| Crystal | Space group | Case | expt. | Method | Remark | Result |
|---|---|---|---|---|---|---|
| trigonal Hf3TiSe5Te3 | P3m1, No. 156 | 2 GPa | - | r2SCAN+rVV10 | - | mean atomic volume 25.0 Å3/atom |
| trigonal KBaBiI6 | P312, No. 149 | - | - | WC | - | directionally averaged hole effective mass (harmonic mean) 1.534 m_e; shear modulus (VRH average) 2.43 GPa; modulus of elasticity (Hill average) 6.70 GPa; elastic stiffness c11 15.75 GPa; elastic stiffness c12 11.26 GPa |
| rhombohedral MgCd3SeTe3 | R3m, No. 160 | - | - | vdW-DF-C09 | - | formation energy from the elements -0.50 eV per atom |
| Sc2Ti4C3 | C2/m | on the lattice of Zr4Sc2C3 | - | optPBE-vdW | - | DOS within ~0.2 eV of EF 0.845 states/eV per atom |
| W2GaP | P4mm | on the lattice of W2SiP | - | HSE06 | - | DOS within ~0.2 eV of EF 0.204 states/eV per atom; avg. Fermi velocity vF 3.803 10⁵ m/s |
| CdMg3O4 | P-4m2 | - | - | r2SCAN | without LO-TO splitting | ω_max(Γ) 636 cm⁻¹ |
| HfGeO4 | I41/a | +2.4% biaxial strain in the (001) plane, other dimensions held | - | DD-RSH-CAM+SOC | - | calculated smallest direct gap 7.152 eV |
| rhombohedral Ba2Co2Zn | R-3m, No. 166 | - | - | r2SCAN+rVV10 | - | DOS within ~0.2 eV of EF 0.495 states/eV per atom; degree of spin polarisation around EF 33.62 %; largest local spin magnetic moment μ_spin 1.716 μ_B |
| Be2Mg2OTe3 | P-4m2 | - | - | LDA | - | calculated energy band gap 1.06 eV |
| Ba2SnGe | Amm2 | - | - | HSE06 | - | DOS within ~0.2 eV of EF 0.267 states/eV per atom; avg. Fermi velocity vF 3.195 10⁵ m/s; shear modulus (VRH average) 19.95 GPa; modulus of elasticity (Hill average) 49.32 GPa; VRH Poisson's ratio 0.236; polycrystalline P-wave velocity 3.303 km/s |
| ZnInAlS4 | I-4 | - | - | PBEsol | - | bulk modulus 43 GPa |
| hexagonal YTlSe2 | P63/mmc, No. 194 | (0001)-plane biaxial strain: +1% | - | DD-PBE0 | - | calculated energy band gap 1.91 eV |
| orthorhombic GaAl3P2As2 | Amm2, No. 38 | 6 GPa | - | GFN1-xTB (tight binding) | - | mean atomic volume 20.3 Å3/atom |
| orthorhombic MoV3C4 | Pmm2, No. 25 | - | - | GFN1-xTB (tight binding) | without LO-TO splitting | ω_max(Γ) 628 cm⁻¹ |
| tetragonal Ba2SrInO | P4/mmm, No. 123 | - | - | MACE-MPA-0 (machine-learned potential) | - | mean atomic volume 32.3 Å3/atom |
| rhombohedral Hg2Zn3SSe4 | R3m, No. 160 | (11-20)-plane biaxial strain: +1.2% | - | PBEsol | - | mean atomic volume 24.5 Å3/atom |
| trigonal AgI | P-3m1, No. 164 | - | AgI (P63mc): highest zone-centre phonon 112 cm⁻¹ (nanostructure, Raman scattering) | vdW-DF3-opt1 | without LO-TO splitting | ω_max(Γ) 122 cm⁻¹ |
| monoclinic Sc2YGaN4 | C2/m, No. 12 | - | - | HISS | - | calculated energy band gap 2.21 eV |
| orthorhombic TiPdAg2 | Pmmn, No. 59 | - | - | SCAN | - | DOS within ~0.2 eV of EF 0.636 states/eV per atom |
| triclinic CdAl2SeTe3 | P1, No. 1 | - | - | MACE-MPA-0 (machine-learned potential) | - | formation energy from the elements -0.58 eV per atom |
| orthorhombic BaSc2Te4 | Cccm, No. 66 | - | - | MS-B86bl | doubtful: it includes the strain energy of another functional's geometry | formation energy from the elements -1.32 eV per atom |
| quartz (SiO2) | P3221, No. 154 | - | volume 12.57 Å³/atom (diffraction) | non-SCC DFTB (tight binding) | - | mean atomic volume 12.3 Å3/atom |
| Rb2CuAuC4 | Pmmm | - | - | AM05 | - | directionally averaged hole effective mass (harmonic mean) 1.080 m_e; shear modulus (VRH average) 13.84 GPa; modulus of elasticity (Hill average) 35.90 GPa; frequency of the highest optical mode at Γ in the computed cell 1999 cm⁻¹; excess enthalpy over a mechanical mixture of P42/mmc RbCuC2 and P42/mmc RbAuC2 0.258 meV per atom; VRH Poisson's ratio 0.297 |
| trigonal RbCdInBr6 | P312, No. 149 | - | - | LDA | doubtful: it includes the strain energy of another functional's geometry | formation energy from the elements -1.31 eV per atom |